cubic SrF2 (Fm-3m), -1.6% biaxial strain in the (001) plane by PBE+D3(BJ) => volume 16.0 Å³/atom [experimental value: unstrained SrF2 (Fm-3m): volume = 16.26 Å³/atom (diffraction)]
germanium dioxide (I41/amd) by GW (G0W0 from PBE) => theoretical smallest direct gap 5.170 eV [experimental value: GeO2 (rutile, P42/mnm): band gap = 4.68 eV (10 K, optical absorption)]
Nb (Im-3m), -1.5% biaxial strain in the (001) plane by DFT (PBE) => density of states within about 0.2 eV of the Fermi level 1.471 states/eV per atom, mean Fermi velocity 5.707 10⁵ m/s, Drude plasma energy (mean over directions) 9.485 eV, Drude plasma energy (in the basal plane) 9.565 eV, Drude plasma energy (along c) 9.321 eV, resistivity times mean free path, ρλ (mean over directions) 3.790 10⁻¹⁶ Ω m² [experimental value: unstrained Nb (Im-3m): plasma energy = 7.21 eV (from infrared Drude fit, optical), plasma energy = 7.91 eV (from infrared Drude fit, optical), product of resistivity and mean free path = 3.72 10⁻¹⁶ Ω m² (the material constant of Mayadas et al.)]
divanadium carbide (P-3m1) by optB88-vdW => density of states within about 0.2 eV of the Fermi level 0.501 states/eV per atom
ScInN2 (R3m), at 2.5 GPa by vdW-DF-cx => volume 14.8 Å³/atom
zinc-blende AlP (F-43m), +1.5% shear strain between [001] and [110] by r2SCAN meta-GGA => theoretical smallest direct gap 3.809 eV [experimental value: unstrained AlP (F-43m): smallest direct gap = 3.62 eV]
hcp magnesium, at 6 GPa by RPBE => theoretical band gap 0.00 eV [experimental value: Mg (hex, P63/mmc) at ambient pressure: band gap = 0 eV (a metal, no gap)]
rock-salt barium sulfide (Fm-3m), at 1 GPa by DFT-LDA => shear modulus (Hill average) 28.31 GPa, Young's modulus (Hill average) 72.59 GPa, elastic constant C11 127.9 GPa, elastic constant C12 19.33 GPa, elastic constant C44 17.73 GPa
α-tantalum, (001) in-plane biaxial strain of +3% by DFT (PBEsol) => resistivity times mean free path, ρλ (in the basal plane) 4.540 10⁻¹⁶ Ω m², resistivity times mean free path, ρλ (along c) 3.810 10⁻¹⁶ Ω m², mean in-plane stress, positive in tension 5.944 GPa
ScInYN3 (P3m1) by DFT (PBEsol) (remark: doubtful) => hole mass (harmonic mean over directions) 0.414 m_e
β-PdCu, (110) in-plane biaxial strain of -1.5% by r2SCAN meta-GGA => volume 13.0 Å³/atom [experimental value: unstrained PdCu (Pm-3m): volume = 13.34 Å³/atom (diffraction)]
zinc-blende boron arsenide, at 10 GPa by PBEsol on HSE06 bands + spin-orbit coupling => electron mobility at 300 K (mean over directions) 1450 cm²/(V s), hole mobility at 300 K (mean over directions) 2070 cm²/(V s)
indium(I) iodide (Cmcm) by DFT (PBEsol) => lowest optical phonon at the zone centre (negative if imaginary) 24.65 cm⁻¹
Ti (P6/mmm), -0.5% biaxial strain in the (0001) plane by PET-OMat-S (machine-learned potential) (remark: without LO-TO splitting) => highest zone-center phonon 212 cm-1
Ga3P2Sb (P3m1) by vdW-DF2 => theoretical band gap 0.00 eV [experimental value: Ga3P2Sb (alloy, F-43m): band gap = 1.7 eV (film, spectroscopic ellipsometry)]
NaCl-type yttrium arsenide, (001) in-plane biaxial strain of -3% by PET-OMat-S (machine-learned potential) => volume 23.5 Å³/atom [experimental value: unstrained YAs (Fm-3m): volume = 24.21 Å³/atom (diffraction)]